Computed values

r2SCAN run on Fe2Pd8Al(001) (space group C2/m), 17.4 Å thick film finished: magnetic moment per atom = 0.77 μB/atom
r2SCAN run on Zr2TiIn (space group P4/mmm), neutral V_Zr, supercell size: 32 atoms finished: mean radial displacement of the defect's first coordination shell (positive outward) = -0.030 Å, largest host-atom relaxation distance = 0.069 Å
HSE06 run on layered LiMoO2(10-10) (space group R-3m), 8.0 Å thick film (remark: doubtful) finished: WF = 3.40 eV
r2SCAN+rVV10 run on SrCo2Sb2 (space group I4/mmm) finished: DOS within ~0.2 eV of E_F = 0.465 states/eV per atom, spin polarization around the Fermi energy = -5.93 %, highest spin moment of any atom = 1.017 μ_B
MS1 run on ZrTi3N4 (space group I4/mmm), B_N (next to 4 Ti and 2 Zr), on 1 of 16 sublattice sites (remark: doubtful: it includes the strain energy of another functional's geometry) finished: energy of substitution = 2.40 eV
mBEEF run on Pd8InAl2(100) (space group C2/m), 19.3 Å thick film (remark: doubtful: it includes the strain energy of another functional's geometry) finished: surface energy per unit area = 1.65 J m⁻²
PBEsol run on KCdCO3F (space group P-6c2), Cl_O, on 1 of 18 sublattice sites finished: energy of substitution = 4.12 eV
r2SCAN+D3(BJ) run on NaAgV2O4F4 (space group P2/c), Hf_V, on 1 of 8 sublattice sites finished: calculated widest DOS gap near the Fermi level E_F = 1.373 eV, calculated gap between the highest occupied and lowest unoccupied levels = 0.490 eV
r2SCAN run on ScZr3In3, (0001) film, about 12 Å thick (on the ordered crystal's own axes), with Cd for the outermost In finished: WF = 3.99 eV
HSE06 run on InSeO3F(100) (space group P-1), 8.2 Å thick film finished: ionization potential (IP) = 8.59 eV
HSE06 run on K2Cd3SnP4(010) (space group Cm), 8.6 Å thick film finished: calculated minimum vertical band gap = 1.150 eV
r2SCAN run on GaAl3P4 (space group Amm2), neutral V_Al (site 2 of 2), supercell size: 32 atoms finished: mean radial displacement of the defect's first coordination shell (positive outward) = 0.006 Å, largest host-atom relaxation distance = 0.073 Å
r2SCAN run on VRu, (110) film, about 8 Å thick, with Fe for the outermost Ru (remark: doubtful) finished: magnetic moment per atom = 0.07 μB/atom
LDA run on Ga2TeSe (space group C2/m), atomically thin sheet, 2 ML finished: calculated energy gap = 1.02 eV [measured: GaTe0.5Se0.5 (alloy, monoclinic, C2/m): band gap 1.8 eV (nanostructure, photoluminescence)]
HSEsol run on manganese disulphide, atomically thin sheet finished: ionization potential (IP) = 6.03 eV
WC run on Ga3N2As (space group P63mc), neutral V_Ga (next to 4 N), 48-atom supercell, referenced to the pure elements (remark: doubtful: it includes the strain energy of another functional's geometry) finished: energy of formation = 1.72 eV